DFT results

When TiMo3Al2C2 (#156) (+2% uniaxial strain along [0001]) is calculated with DFT-LDA, the volume is 13.0 A^3/atom. We ran DFT (PBE) on galena (PbS) (#225) and found that its volume is 27.1 A^3/atom. When it is measured, the volume is 25.86 Å³/atom (120 K, diffraction). When Na2ZnBr4 (#62) (-0.75% biaxial strain in the (001) plane) is calculated with PET-OMat-S (machine-learned potential), the volume is 31.1 A^3/atom. In experiments on unstrained Na2ZnBr4 (Pnma), the volume is 29.81 Å³/atom (diffraction). When Ti3HfCP3 (#160) (-1.5% uniaxial strain along [0001]) is calculated with PET-OMat-S (machine-learned potential), the volume is 14.6 A^3/atom.